| Crystal | Space group | System | expt. | Theory | Remark | Calculated band gap Eg [eV] |
|---|---|---|---|---|---|---|
| tungsten tetrabromide oxide | I4 | -1.5% biaxial strain in the (001) plane | - | rev-vdW-DF2 | - | 0.9 |
| RbCrS2O8 | P-3 | - | - | HSE06 | - | 5.0 |
| lead cadmium selenide Pb3CdSe4 | Amm2 | - | - | HSE06 | - | 0.9 |
| copper mercury indium selenide Cu2HgIn2Se5 | Cm | - | - | SG4 | - | 0.0 |
| lead zinc oxide PbZn2O3 | Immm | - | - | LDA | - | 1.6 |
| C3H8ClNO4 | P2_1/c | at 2 GPa | - | HSE06+D3 | - | 8.4 |
| Pd-Ni-In-Sn compound PdNiInSn | P4mm | -2.4% uniaxial strain along [001] | - | PBEsol | - | 0.0 |
| C10HgMn2O10 | P-1 | +1.5% biaxial strain in the (010) plane | - | RS-DDH | - | 5.0 |
| cadmium orthosilicate | Pbam | - | - | r²SCAN+rVV10 | - | 1.6 |
| lanthanum indium sulfide La4In5S13 | Pbam | - | - | M06-SX | - | 0.0 |
| Au-Pd compound AuPd3 | Cmmm | at 1.5 GPa | - | PBEsol | - | 0.0 |
| KIn6 | Pm-3m | - | - | PBEsol | - | 0.0 |
| Ca-Pt-Ga-Pb compound CaPt2GaPb | P4/nmm | -2.4% biaxial strain in the (001) plane | - | v2-sregTM | - | 0.0 |
| Hf4Se7Te | P3m1 | on the lattice of Pt4Se7Te | - | LDA | doubtful: it relaxed to a cell whose proportions differ from the given one's by over 8% | 0.0 |
| calcium lanthanum indium silicide Ca2LaInSi | I4mm | -0.5% biaxial strain in the (001) plane | - | HSE06 | - | 0.0 |
| germanium disulphide | P6_3/mmc | - | GeS2 (amorphous): optical gap 3.07 eV (298 K, Tauc gap) | r²SCAN-L | - | 0.0 |
| C4H6Cl10Ge4 | P-1 | -0.5% uniaxial strain along [010] | - | HSE06+D3 | - | 5.3 |
| titanium tantalum vanadium carbide TiTaV2C4 | C2/m | on the lattice of HfTaV2C4 | - | PBEsol | - | 0.0 |
| SiO2 | Cc | - | SiO2 (amorphous): band gap 8.8 eV (photoconductivity threshold taken as the gap) | HSE06 | - | 7.4 |
| strontium lead magnesium hydride SrPbMgH6 | P3m1 | - | - | mBJ | - | 2.6 |
| Pb4Ga4GeS12 | P-42_1c | +3.6% biaxial strain in the (001) plane, other dimensions held | unstrained Pb4Ga4GeS12 (P-421c): band gap 2.35 eV (optical spectrum) | GW (G₀W₀@PBE) | - | 3.2 |
| NiSi | Pmmn | +3.6% shear strain between [100] and [001] | unstrained NiSi (Pnma): band gap 0 eV (a metal, no gap) | vdW-DF-cx | - | 0.0 |
| C24H12 | P21/c | - | C24H12 (P21/c): optical gap 2.8 eV (film, 100 nm, electron energy-loss spectroscopy) | HSE06+D3(BJ) | - | 3.1 |
| vanadium niobium oxide V2Nb2O7 | C2/m | - | - | HSE06 | - | 1.0 |